Computed values

We ran Stillinger-Weber (force field) on CdZnTe$_{2}$ (P3m1) and found that its average volume per atom is 31.0 Å³ per atom.
We ran PBEsol on NaLiSe$_{2}$ (P6$_{3}$/mmc) and found that its enthalpy of formation is -0.81 eV atom⁻¹.
We ran PBE on Be$_{2}$NiZnAl$_{2}$ (Pm) (at 12 GPa) and found that its largest Ni–ligand distance in the first coordination shell is 2.563 angstrom and its volumetric strain is -10.12 %.
When cubic barium zirconate is calculated with r2SCAN, the calculated energy band gap is 3.72 eV. In experiments on it, the band gap is 5.0 eV (perovskite, powder, optical spectroscopy).
We ran LDA on Ge2C (P3m1) (on the lattice of Si2C) and found that its density of states N(E) averaged over approximately E$_{F}$ ± 0.4 eV is 0.129 states/eV per atom.
We ran r2SCAN on IrCuAl (C2/m) (at 8 GPa) and found that its largest Ir–ligand distance in the first coordination shell is 2.980 angstrom and its volumetric strain is -3.622 %.
We ran PBE0@PBE on HfSnO$_{4}$ (Cmmm) and found that its calculated energy band gap is 5.11 eV.
We ran PBE+D3(BJ) on Ga$_{4}$Te$_{2}$SeS (P3m1) and found that its enthalpy of formation is -0.43 eV atom⁻¹.
We ran PET-OMAD-S (machine-learned potential) on Pb6TeS2Se3 (Cm) and found that its enthalpy of formation is -0.46 eV atom⁻¹.
We ran r2SCAN on yttrium niobate (P$\bar{4}$m2) and found that its average volume per atom is 11.5 Å³ per atom. Experiment gives YNbO4 (C2/c) a volume of 12.36 Å³/atom (diffraction).
When PbO (P4/nmm) is calculated with HSE06@PBE, the calculated energy band gap is 2.51 eV. When it is measured, the band gap is 1.9 eV (tetragonal alpha-PbO, optical measurement).
When YScAl$_{2}$N$_{4}$ (P2/m) (-1.5% biaxial strain in the (001) plane, other dimensions held) is calculated with SevenNet-0 (machine-learned potential) (remark: without LO-TO splitting), the ω$_{max}$(Γ) is 750 cm⁻¹.